Calculated properties

alpha-ThSi2-type LaSi₂ in No. 141 was studied in DFT-PBE, where its V/N equals 21.7 A^3/atom. Within DFT-PBE, orthorhombic Ba3 O9 Sn1 Ti1 Zr1 in No. 38 is found to have a V/N of 14.3 A^3/atom. cubic GeS in No. 225 was studied in MS2, where its V/N equals 19.4 A^3/atom. When GeS (Pnma) is measured, the volume is 20.48 Å³/atom (diffraction). MgCdNi4O8 in F-43m was studied in CHGNet 0.3.0 (machine-learned potential), where its V/N equals 11.1 A^3/atom. orthorhombic Al5 Ga1 N6 in No. 38 was studied in PET-MAD-S 1.6 (machine-learned potential), where its V/N equals 10.0 A^3/atom. Within DFT-PBE, hexagonal CdSe is found to have a V/N of 29.9 A^3/atom. Experiment gives it a volume of 28.05 Å³/atom (diffraction). Within PET-OMat-S (machine-learned potential), hexagonal Al6 Co1 Pt1 in No. 187 is found to have a V/N of 15.3 A^3/atom. cubic Al12 Mo1 in No. 204 was studied in DFT-PBEsol, where its V/N equals 16.5 A^3/atom.